C27H18Br2 (C2): theory against experiment

Volume. Calculations give 11.38 Å³/atom with r2SCAN+rVV10. In the lab it is 11.90 Å³/atom (153 K, diffraction).